## CIN [Pmmn]
GW (G0W0 from r2SCAN) results
calculated lowest direct bandgap: 7.405 eV

## S₄ScTa [P2/m], (100) plane strained biaxially by +1.6%
LDA results
remark: doubtful: the gap is so narrow that the bands may be crossed or inverted
calculated lowest direct bandgap: 0.265 eV

## C6N4 [Pm-3m]
rev-vdW-DF2 results
calculated lowest direct bandgap: 3.145 eV

## BiRb₂S₄Y [P2/m]
HSE06 results
calculated lowest direct bandgap: 2.973 eV

## Ag₂CdGeSe₃Te [Cm]
HSE06 results
calculated lowest direct bandgap: 0.755 eV

## C₇H₅Br₂NO₂ [P-1], uniaxially strained by +2% along [010]
optB88-vdW results
calculated lowest direct bandgap: 2.735 eV

## AlAuCd₂Te₄ [I-42m]
AM05 results
calculated lowest direct bandgap: 0.494 eV

## BeHg₂SeTe₂ [Imm2]
HSE06 results
calculated lowest direct bandgap: 0.793 eV

## Sb₃ScSe₆ [R-3m]
HSE06 results
calculated lowest direct bandgap: 0.377 eV

## magnesium polonide (MgPo) [F-43m]
SCAN+rVV10 results
calculated lowest direct bandgap: 1.565 eV

## lead monoxide (PbO) [F-43m]
HSE06 results
calculated lowest direct bandgap: 1.233 eV
measured: PbO (P4/nmm): smallest direct gap 2.84 eV (300 K, optical absorption)

## Cd₂Mg₃Te₆Zn [P-4m2], uniaxially strained by +0.5% along [001]
HSE12s results
calculated lowest direct bandgap: 2.386 eV

## NNbO₂Pb [P4/mmm], external pressure of 6 GPa
mBJ results
calculated lowest direct bandgap: 0.347 eV

## O₁₀Sr₄Zr₃ [I4/mmm], uniaxially strained by +3% along [100]
HSE06 results
calculated lowest direct bandgap: 5.028 eV
E_strain: 9.895 meV per atom
uniaxial stress (+ tensile, − compressive): 7.077 GPa

## C₁₀H₁₈Br₂N₄S₂Sn [P-1], external pressure of 1 GPa
HSE06+D3(BJ) results
calculated lowest direct bandgap: 4.575 eV

## Ac₂HfN₂Te₂ [I4/mmm]
revPBE0 results
calculated lowest direct bandgap: 2.208 eV
50th-percentile optical transition energy: 6.191 eV